DFT results

As measured, unstrained AgAlO2 (3-layer polytype, R-3m) has a = 2.89, c = 18.27 Å (powder). With GGA-PBEsol, we obtain for delafossite silver aluminum oxide (R-3m) (uniaxial [0001] strain of -2.4%) a length of lattice vector a of 2.897 angstrom, a cell length c of 17.83 angstrom, a crystallographic density D<sub>x</sub> of 6.412 g/cc, a mean NN distance of 1.946 angstrom, a min. Al–1NN distance of 1.913 angstrom and a distance from aluminum to the furthest atom in its first coordination sphere of 1.913 angstrom.
Calculations on trigonal ordered SnS<sub>0.5</sub>Te<sub>1.5</sub> (P3m1) with DFT-LDA yield a near-Fermi-level density of states (DOS, window half-width ≈ 0.2 eV) of 0.543 states/eV per atom.
With r²SCAN, we obtain for a 2D sheet of LaCBr a near-Fermi-level density of states (DOS, window half-width ≈ 0.2 eV) of 0.333 states/eV per atom.
With DFT-LDA, we obtain for orthorhombic magnesium germanium nitride (Pna2<sub>1</sub>) (under biaxial strain of -2% in the (001) plane) a hole effective mass m<sub>h</sub>* harmonically averaged over directions of 0.664 m₀, a total energy per atom referenced to zero strain of 10.86 meV/atom and an average of the two in-plane principal stresses (tension taken as positive) of -7.602 GPa.
With PET-OMAD-S (machine-learned potential), we obtain for monoclinic ordered In<sub>0.5</sub>Al<sub>0.5</sub>Sc<sub>2</sub>Sb<sub>3</sub> (Cm) a mean atomic volume of 33.7 Å3/atom.
Experiment gives unstrained Ge (diamond type, Fd-3m) a highest zone-centre phonon of 301 cm⁻¹ (Raman scattering). Calculations on 4H-Ge (P63/mmc) (-3% biaxial strain in the (0001) plane) with GGA-PBEsol (remark: without LO-TO splitting) yield a highest phonon wavenumber at q = 0 (without LO–TO splitting) of 302 cm-1.
Calculations on trigonal MoRhCo<sub>2</sub> intermetallic (P3m1) with GGA-PBEsol yield an E<sub>form</sub> of 0.09 eV atom⁻¹.
With PBE+D3(BJ), we obtain for tetragonal lanthanum aluminum selenide LaAlSe<sub>3</sub> (I-4m2) a mean atomic volume of 29.3 Å3/atom.
With GGA-PBEsol, we obtain for monoclinic lithium tantalum niobium oxide Li<sub>3</sub>TaNb<sub>2</sub>O<sub>9</sub> (Cm) a hole effective mass m<sub>h</sub>* harmonically averaged over directions of 1.627 m₀.
With PET-OMAD-S (machine-learned potential), we obtain for trigonal ordered Hg<sub>0.5</sub>Cd<sub>0.5</sub>Se (P3m1) a mean atomic volume of 28.5 Å3/atom.
With GGA-PBE, we obtain for rhombohedral GeSiCSn (R3m) (under biaxial strain of +1.2% in the (10-10) plane) a relative change in the (10-10) interplanar spacing of -0.873 %.
With PBE+D3(BJ), we obtain for monoclinic ordered WReS<sub>2</sub>Te<sub>0.5</sub>Se<sub>1.5</sub> (Pm) (under an applied pressure of 2 GPa) a mean atomic volume of 18.3 Å3/atom.